Computed values

According to PBE, Li₂TaNbO₆ (R3̄) (external pressure of 6 GPa) has a cell volume per atom of 10.4 Å³/atom.
According to PBEsol, Zn5Se3Te2 (Imm2) (+2% uniaxial strain along [001]) has a cell volume per atom of 24.5 Å³/atom.
At the SevenNet-l3i5 (machine-learned potential) level, SrZn2Ge2 (I4/mmm) shows a cell volume per atom of 21.1 Å³/atom.
According to SevenNet-0 (machine-learned potential), InAl₃P₂As₂ (Pm) ((001) plane strained biaxially by +0.8%) has a cell volume per atom of 23.6 Å³/atom.
At the SevenNet-0 (machine-learned potential) level, WCrCN (I-4m2) shows a cell volume per atom of 9.8 Å³/atom.
At the r2SCAN level, TiNb₂TaO₈ (Pm) ((010) plane strained biaxially by +0.8%) shows a cell volume per atom of 11.6 Å³/atom.
At the MACE-MPA-0 (machine-learned potential) level, pyrochlore SbAgO₃ shows a cell volume per atom of 14.2 Å³/atom. Measurements on it find a volume of 13.44 Å³/atom (298 K, diffraction).
At the PET-MAD-S 1.6 (machine-learned potential) level, B₃Al₂P₅ (R3m) shows a cell volume per atom of 14.9 Å³/atom.
According to PBEsol, PbSnPF (Amm2) (external pressure of 1 GPa) has a cell volume per atom of 21.8 Å³/atom.
At the PBE+D3(BJ) level, vacancy-ordered double perovskite Cs2SnBr6 (Fm-3m) shows a cell volume per atom of 35.9 Å³/atom.
According to PET-MAD-S 1.6 (machine-learned potential), KBiNb₂O₆ (P4/mmm) has a cell volume per atom of 13.0 Å³/atom.
According to PBEsol, TaVCN (P3m1) has a cell volume per atom of 9.9 Å³/atom.
According to PET-MAD-S 1.6 (machine-learned potential), SnSi₅ (C2/m) ((100) plane strained biaxially by +3%) has a cell volume per atom of 23.3 Å³/atom.
At the PBE level, wurtzite CdSe (P63mc) shows a cell volume per atom of 30.1 Å³/atom. Measurements on CdSe (P63mc) find a volume of 28.05 Å³/atom (diffraction).
At the r2SCAN+D3(BJ) level, H12CuPbN2O6 (P-1) shows a cell volume per atom of 7.8 Å³/atom.
According to PBE, W₂AlN₃ (Immm) has a cell volume per atom of 9.6 Å³/atom.